[MACE-MPA-0 (machine-learned potential)] TiC (P63mc): V/N = 11 Å^3/atom [experiment: TiC (Fm-3m): volume = 10.13 Å³/atom (diffraction)]
[PBEsol] TaWMoP3 (P3m1): V/N = 15 Å^3/atom
[LDA] HgCaOS (#186), ε_biax = +1.6% in the (0001) plane: V/N = 19 Å^3/atom
[PBEsol] ordered In0.25Al0.5Ga0.25As0.75Sb0.25 (#1), P1-ordered, unlike-pair fraction 54% (remark: doubtful: it relaxed to a cell whose proportions differ from the given one's by over 8%): V/N = 26 Å^3/atom